Calculated properties

[DFT-r2SCAN] Rh5Cr2Mo (I4/mmm, #139): formation energy from the elements = -0.11 eV per atom
[r²SCAN+rVV10] IrBa8F2 (C2/m, #12): total magnetic moment per atom = 0.13 μB per atom
[DFT-r2SCAN] MoTaHf (I4mm, #107): formation energy from the elements = -0.05 eV per atom
[DFT-r2SCAN] PtSr8Si2O14 (C2, #5): elastic constant C46 = 4.3 GPa
[DFT-HSE06] ThNCl (P4/nmm, #129): calculated minimum direct band gap = 4.00 eV, calculated energy gap including spin-orbit interaction = 3.62 eV, calculated direct band gap with SOC = 3.92 eV [experiment: band gap = 3.79 eV (UV-vis diffuse reflectance)]
[DFT-r2SCAN] Pd3S8 (R-3, #148): ⟨q_Bader⟩(Pd) = 0.46 e, ⟨q_Bader⟩(S) = -0.17 e
[DFT-r2SCAN] GaCa2N (Cmcm, #63): nearest-neighbour bond length d(Ca–N) = 2.37 Å, dNN(Ga–Ga) = 2.67 Å
[DFT-r2SCAN] ScAu2Al2 (P4/nmm): average Bader volume of Sc = 13.1 Å3, average Bader volume of Au = 32.0 Å3, average Bader volume of Al = 7.8 Å3
[DFT-r2SCAN] BaCu2As2O8 (P21/c, #14): formation energy from the elements = -1.57 eV per atom
[DFT-r2SCAN] Heusler InAu2Lu: ħω_p = 6.96 eV, root-mean-square Fermi velocity = 9.77 ×10⁵ m/s, ρ0λ product = 10.8 ×10⁻¹⁶ Ω m²
[r²SCAN+rVV10] MgGe2Te3 (Immm, #71): magnitude of the Ge quadrupole coupling constant = 9.37 MHz, frequency of the uppermost Ge NQR line = 1.55 MHz
[DFT-r2SCAN] TiCu4Zn5 (P4/mmm): largest sphere-integrated spin magnetisation = 0.78 Bohr magnetons
[r²SCAN shifted to the HSE06 gap] CrAgBaSe3 (P21/m, #11): long-wavelength limit of the optical refractive index n∞ = 2.91, high-frequency dielectric constant = 8.47, refractive index at a wavelength of 589 nm = 3.65, long-wavelength refractive-index anisotropy = 0.195, double refraction for 589 nm light = 0.495, direct absorption onset at α = 1 μm⁻¹ = 1.43 eV
[DFT-r2SCAN] ordered V2Ga0.5Al0.5 (P4/mmm, #123): N(EF) = 1.05 per eV per atom
[r²SCAN+rVV10] ordered Cs1.5Na0.5Te (Ibam, #72): electron band mass = 0.31 m_0
[DFT-r2SCAN] Ag2B2Se3S (C2): average Bader volume of Ag = 19.9 Å3, average Bader volume of B = 6.2 Å3, average Bader volume of Se = 24.0 Å3, average Bader volume of S = 22.0 Å3